Calculations on the (10-10) surface of Au2CuSn3 in P-3m1 (11.1 Å film) with r2SCAN yield a work function φ of 4.46 eV.
Calculations on TlIn2SbS4 in I-42m with PBE yield a mass per unit volume of 4.769 g cm⁻³, an average distance from each atom to its closest neighbor of 2.682 Å, a cell length a of 7.788 Å, a cell length c of 7.852 Å, a mean bond length at the Tl site for 4-fold coordination of 3.220 Å and a mean bond length at the In site for 4-fold coordination of 3.176 Å.
Calculations on a Zn-for-Al substitution (site 2 of 3) in ReAl₆ in Cmcm (1 in 24) with PBE yield a cell length a of 7.634 Å, a cell parameter along the b axis of 6.628 Å, a cell length c of 9.053 Å, an average distance from the dopant site to its 11 nearest neighbors of 2.811 Å and a per-atom volume change ΔV/V0 of -0.078 %.
With HSE06@PBE, we obtain for a neutral Cd interstitial in beta-H₂CdO₂ (under +1% of biaxial strain in the (0001) plane (on the ordered crystal's own axes), 45-atom cell) a calculated largest Eg near the Fermi energy of 2.072 eV and a calculated electronic gap between occupied and empty levels of 2.072 eV. Experimentally, H2CdO2 (P-3m1) has a band gap of 4.45 eV (nanostructure, 40 nm, optical absorption).